DFT results

Crystal	Symmetry	Case	Functional	Remark	Result	measured
C6H18AlCl3N2	Pnma, no. 62	+2% uniaxial strain along [100], other dimensions held	HSE06+D3	doubtful	orientationally averaged effective hole mass (harmonic average) 3.075 m_0	-
BiSeI	P21/m	-0.5% biaxial strain in the (100) plane	rev-vdW-DF2	-	orientationally averaged effective hole mass (harmonic average) 0.870 m_0; energy relative to the unstrained structure 0.228 meV atom⁻¹; mean in-plane normal stress in the tension-positive convention -0.196 GPa	-
Cu4ScInAl2S4Se4	C2	-	r2SCAN	-	orientationally averaged effective hole mass (harmonic average) 0.917 m_0	-
cubic CsPbBr3	Pm-3m	+1% uniaxial strain along [110], other dimensions held	PBEsol	-	orientationally averaged effective hole mass (harmonic average) 0.136 m_0; energy relative to the unstrained structure 0.360 meV atom⁻¹; uniaxial stress (+ tensile, − compressive) 0.324 GPa	unstrained CsPbBr3 (Pnma): hole mass = 0.24 m_e (single crystal, angle-resolved photoelectron spectroscopy)
cubic KBaP	F$\bar{4}$3m	(110) plane strained biaxially by -2.4%	r2SCAN	doubtful	orientationally averaged effective hole mass (harmonic average) 1.319 m_0	-
C2H7N3O2	P-1	at 3 GPa	MS1	doubtful	orientationally averaged effective hole mass (harmonic average) 2.968 m_0	-
monoclinic MgSn$_{2}$O$_{3}$	C2/m	-	rev-vdW-DF2	doubtful	orientationally averaged effective hole mass (harmonic average) 1.271 m_0	-
monoclinic As$_{2}$SO$_{2}$	C2	+4.5% biaxial (001) strain at constant perpendicular cell length	LDA	-	orientationally averaged effective hole mass (harmonic average) 1.209 m_0	-
A-type Y$_{2}$O$_{3}$	-	under uniaxial strain of -3% in the [11$\bar{2}$0] direction, other dimensions fixed	r2SCAN	-	orientationally averaged effective hole mass (harmonic average) 0.923 m_0; energy relative to the unstrained structure 11.04 meV atom⁻¹; uniaxial stress (+ tensile, − compressive) -8.546 GPa	-
hexagonal HgSnSeTe	P6$_{3}$mc	-	rev-vdW-DF2	doubtful: the gap is so narrow that the bands may be inverted	orientationally averaged effective hole mass (harmonic average) 0.316 m_0	-
tetragonal ScB$_{4}$P$_{5}$	I$\bar{4}$	-	r2SCAN	-	orientationally averaged effective hole mass (harmonic average) 0.639 m_0	-
triclinic C$_{34}$H$_{20}$F$_{4}$O$_{2}$	P$\bar{1}$	-	PBEsol+D3(BJ)	doubtful	orientationally averaged effective hole mass (harmonic average) 1.906 m_0	-
CoPS	Pca21	-	mBJ	doubtful	orientationally averaged effective hole mass (harmonic average) 0.492 m_0	-
Pb4MgSe2Te3	I4mm	-	r2SCAN+rVV10	doubtful	orientationally averaged effective hole mass (harmonic average) 0.200 m_0	-
monoclinic ordered Zn$_{0.2}$Cd$_{0.8}$Se$_{0.4}$Te$_{0.6}$	Cm	-	PBEsol	-	orientationally averaged effective hole mass (harmonic average) 0.420 m_0	-
rhombohedral MgB$_{2}$GeO$_{6}$	R$\bar{3}$	strained +1.5% in shear between [1$\bar{1}$00] and [0001]	PBEsol	-	orientationally averaged effective hole mass (harmonic average) 1.477 m_0; energy relative to the unstrained structure 0.419 meV atom⁻¹; shear component of the stress tensor 1.072 GPa	-
ilmenite-type ZnTiO$_{3}$	-	under uniaxial strain of +1% in the [0001] direction, other dimensions fixed	LDA	-	orientationally averaged effective hole mass (harmonic average) 1.411 m_0	-
rhombohedral Mg$_{2}$ZrPbO$_{6}$	R3	(0001) plane strained biaxially by +3%	r2SCAN	doubtful	orientationally averaged effective hole mass (harmonic average) 1.317 m_0	-
Pb5S2I6	C2/m	-	LDA	-	orientationally averaged effective hole mass (harmonic average) 0.754 m_0	-
monoclinic CuGeSiP$_{3}$	Cc	-	r2SCAN	doubtful	orientationally averaged effective hole mass (harmonic average) 0.420 m_0	-
tetragonal Ca$_{2}$GaNbO$_{6}$	I4/m	-	mTASK	doubtful	orientationally averaged effective hole mass (harmonic average) 1.958 m_0	-
InGaAl5N7	R3m	-	r2SCAN	-	orientationally averaged effective hole mass (harmonic average) 0.779 m_0; Voigt–Reuss–Hill shear modulus 109.3 GPa; aggregate Young's modulus Y (VRH) 276.2 GPa; elastic stiffness c11 372.4 GPa; elastic stiffness c12 115.1 GPa	-
monoclinic CdZrSi$_{2}$O$_{7}$	C2	-	HLE16	doubtful	orientationally averaged effective hole mass (harmonic average) 3.658 m_0	-
CsRbPtCl4Br2	I-4m2	-	r2SCAN	doubtful	orientationally averaged effective hole mass (harmonic average) 1.558 m_0	-